DFT results

Task: estimate the CHGNet 0.3.0 (machine-learned potential) result for Sb (space group Im-3m).
Answer: V/N 27 Å^3/atom
Measurements on Sb (R-3m) find a volume of 30.20 Å³/atom (diffraction).

Q: What does SevenNet-0 (machine-learned potential) give for Pb2HfSnO6 (space group Pmm2)?
A: The lowest Γ-point phonon frequency excluding acoustic modes (imaginary reported as negative) is -55.32 cm-1.

Task: estimate the PBEsol result for GaAlP<sub>2</sub> (space group #115) (uniaxially strained by -1.5% along [100]).
Answer: V/N 20 Å^3/atom

Task: estimate the LDA result for ilmenite NaSbO<sub>3</sub> (under biaxial strain of -1% in the (0001) plane).
Answer: computed E<sub>g</sub> (direct) 2.921 eV
Experiment gives unstrained NaSbO3 (ilmenite, R-3) a band gap of 3.6 eV.

Task: estimate the PET-MAD-S 1.6 (machine-learned potential) result for KLiO<sub>8</sub>Cl<sub>2</sub> (space group #166) (at 5 GPa).
Answer: V/N 11 Å^3/atom

Q: What does PBEsol give for rock-salt InSe (space group #225)?
A: The E<sub>form</sub> is -0.4 eV per atom.
Experiment gives InSe (phase not stated) a formation enthalpy of -118 kJ/mol (powder, 298.15 K, uncertainty 13 kJ/mol, auxiliary data not documented, oxygen combustion calorimetry).

Task: estimate the PBEsol result for BaPbHf<sub>2</sub>O<sub>6</sub> (space group #123).
Answer: E<sub>form</sub> -3.0 eV per atom

Q: What does PBE0@PBE give for hexagonal RbMgF3 (space group P63/mmc) (-1.2% biaxial strain in the (0001) plane)?
A: The computed E<sub>g</sub> (direct) is 10.18 eV.

Q: What does WC give for MnFe<sub>2</sub>PdNi<sub>8</sub> (space group #99)?
A: The computed band gap is 0.0 eV.

Q: What does PBE give for Hf<sub>5</sub>TaN<sub>6</sub> (space group #38)?
A: The a is 5.459 Å, the unit cell dimension b is 3.118 Å, the lattice parameter c is 16.22 Å, the calculated density is 13.92 g/cc, the mean nearest-neighbour distance is 2.243 Å and the min. Hf–1NN distance is 2.243 Å.

Task: estimate the LAK result for w-BN (space group P63mc) (remark: without LO-TO splitting).
Answer: highest phonon wavenumber at q = 0 (without LO–TO splitting) 1150 cm-1
Experiment gives BN (hexagonal, AA' stacking, P63/mmc) a highest zone-centre phonon of 1367 cm⁻¹ (infrared spectroscopy).

Task: estimate the PBE result for TaCu2Al (space group P4mm).
Answer: Debye characteristic temperature from elastic data 354.5 K

Task: estimate the PBEsol result for SrPbZr<sub>2</sub>O<sub>6</sub> (space group #121) (uniaxially strained by +1% along [100]).
Answer: V/N 14 Å^3/atom

Q: What does r2SCAN give for a nanosheet of HfSn<sub>3</sub>S<sub>8</sub>?
A: The valence band maximum below the vacuum level is 7.0 eV.

Q: What does HSE06 give for ferroelectric LiNbO3 (space group R3c) (+1.5% biaxial strain in the (0001) plane)?
A: The computed band gap is 4.8 eV.
Experimentally, unstrained LiNbO3 (R3c) has a band gap of 4.0 eV (approximate).

Q: What does MACE-MPA-0 (machine-learned potential) give for BaCl<sub>2</sub> (space group #62) (under biaxial strain of -2.25% in the (100) plane)?
A: The V/N is 30 Å^3/atom.
When unstrained BaCl2 (Pnma) is measured, the volume is 29.24 Å³/atom (diffraction).

Task: estimate the PBE+D3(BJ) result for CdSnSeTe (space group #25) (remark: without LO-TO splitting).
Answer: highest phonon wavenumber at q = 0 (without LO–TO splitting) 131 cm-1

Task: estimate the SevenNet-l3i5 (machine-learned potential) result for KLaHf<sub>2</sub>Se<sub>6</sub> (space group #123).
Answer: E<sub>form</sub> -1.4 eV per atom

Q: What does SevenNet-l3i5 (machine-learned potential) give for Sr2GaNbO6 (space group P4/mmm) (remark: without LO-TO splitting)?
A: The highest phonon wavenumber at q = 0 (without LO–TO splitting) is 730 cm-1.

Task: estimate the r2SCAN result for CoCuAl (space group #156).
Answer: magnetic moment 0.5 μB per atom

Q: What does PBE give for tetragonal Ag<sub>2</sub>HgI<sub>4</sub> (under biaxial strain of +1.2% in the (001) plane)?
A: The E(ε) − E(0) is 0.510 meV per atom and the average in-plane stress (tensile positive) is 0.163 GPa.

Q: What does PBE give for corundum (Al<sub>2</sub>O<sub>3</sub>) (at 15 GPa)?
A: The static dielectric constant ε<sub>0</sub> is 10.
As measured, Al2O3 (α, R-3c) at ambient pressure has a static permittivity of 9.6 (298 K, 99% alumina ceramic).

Q: What does r2SCAN give for beta-Sn<sub>3</sub>N<sub>4</sub>?
A: The V/N is 17 Å^3/atom.

Q: What does revPBE+D3(BJ) give for LiCdSn (space group P63/mmc) (remark: doubtful)?
A: The near-Fermi-level density of states (DOS, window half-width ≈ 0.2 eV) is 0.372 states/eV per atom.